Calculated properties

MACE-MPA-0 (machine-learned potential) run on In2TeS (Fmmm) finished: volume per atom = 31.2 Å3/atom
SevenNet-0 (machine-learned potential) run on AlInSe3 (No. 12), +3% uniaxial strain along [100] finished: volume per atom = 25.2 Å3/atom
PBE+D3(BJ) run on SbB3N4 (No. 44) finished: volume per atom = 13.1 Å3/atom
MACE-MPA-0 (machine-learned potential) run on RuNiSi4 (R-3m) finished: volume per atom = 14.4 Å3/atom
CHGNet 0.3.0 (machine-learned potential) run on Ag5CuSn6 (P-3m1), -0.5% biaxial strain in the (0001) plane finished: volume per atom = 23.1 Å3/atom
DFT-LDA run on alpha-PbO2 (No. 60) (remark: doubtful: it relaxed to a cell whose proportions differ from the given one's by over 8%) finished: volume per atom = 13.1 Å3/atom [expt.: volume 13.49 Å³/atom (diffraction)]
rVV10 run on B2Al4N3Sb3 (No. 156) finished: volume per atom = 16.8 Å3/atom
GGA-PBEsol run on Ir3Mn (No. 63) finished: volume per atom = 13.4 Å3/atom
GGA-PBEsol run on layered alpha-AlLiO2, -1.2% biaxial strain in the (0001) plane finished: volume per atom = 7.9 Å3/atom [expt.: unstrained AlLiO2 (P41212): volume 10.52 Å³/atom (diffraction)]
PBE+D3 run on BaFCl (No. 216), at 2 GPa finished: volume per atom = 26.1 Å3/atom [expt.: BaFCl (P4/nmm) at ambient pressure: volume 23.25 Å³/atom (diffraction)]
GGA-PBE run on HfZrO4 (P-4m2), -1.2% biaxial strain in the (001) plane finished: volume per atom = 11.2 Å3/atom
PBE+D4 run on Sr2NH (R-3m) finished: volume per atom = 19.6 Å3/atom
r²SCAN run on PtSn2ZrSe8 (No. 12) finished: volume per atom = 26.2 Å3/atom
GGA-PBEsol run on Ga2InAs3 (No. 44), +0.5% biaxial strain in the (010) plane finished: volume per atom = 24.6 Å3/atom
PBE+U run on Ti2SnPb3O9 (No. 123) finished: volume per atom = 13.1 Å3/atom
DFT-LDA run on Sb2Te3 (No. 166), +3% biaxial strain in the (0001) plane finished: volume per atom = 32.2 Å3/atom [expt.: unstrained Sb2Te3 (R-3m): volume 31.24 Å³/atom (diffraction)]